When MoPt2 (Immm) is measured, the volume is 14.77 Å³/atom (diffraction). At the SevenNet-l3i5 (machine-learned potential) level, MoPt2 (I4/mmm) (remark: doubtful: it relaxed to a cell whose proportions differ from the given one's by over 8%) shows an average volume per atom of 15.6 Å3/atom. At the r2SCAN+D4 level, Ca2Cu2BiSb (P-4m2) (periodic 1/1 multilayer) shows an average volume per atom of 23.4 Å3/atom. According to r2SCAN+SOC, CrB-type YGe has an average volume per atom of 22.7 Å3/atom. At the DFT-PBEsol level, Ta2Zn3Pt3 (Pmm2) (1 + 1 superlattice) shows an average volume per atom of 15.1 Å3/atom.